Calculated properties

Formula  Space group  Functional  Remark  Result  expt.
LiSbO3  R3c  DFT-r2SCAN  -  net magnetization 0.00 Bohr magnetons per atom  -
FePO₄·H₂O  C2/c  r2SCAN+U+rVV10  -  formation energy -1.84 eV per atom  -
Na2Li2PbO4  Cmcm  DFT-r2SCAN  -  cell volume per atom 13.1 Å^3/atom  -
baddeleyite-type NbON  P2₁/c  r2SCAN+rVV10  -  formation energy -2.05 eV per atom  -
FeIn₂O₅H  C2/c  r2SCAN+rVV10  -  net magnetization 0.00 Bohr magnetons per atom  -
ilmenite-type CaPbO3  R-3  DFT-r2SCAN  -  modulus of rigidity 48 GPa; Young modulus 127 GPa  -
LiBeN  P2₁/c  DFT-PBE  -  cell volume per atom 8.0 Å^3/atom  volume 8.58 Å³/atom (diffraction)
LaNi₂GaGe  I4mm  DFT-r2SCAN  -  bulk modulus B 104 GPa  -
Cu(OH)F  Pna2₁  a study of an altermagnet's splitting in HSE06 (with r2SCAN's k-mesh correction)  from a coarse k-mesh  average altermagnetic spin splitting (HSE06) 0.031 eV  -
rhombohedral perovskite CsGeCl₃  -  DFT-r2SCAN  -  clamped-ion permittivity ε_∞ computed with the r2SCAN functional 3.91  -
TiCoBe₂  R3̄m  DFT-r2SCAN  -  net magnetization 0.25 Bohr magnetons per atom  -
TiIrSi  Pnma  DFT-r2SCAN  -  bulk modulus B 226 GPa  -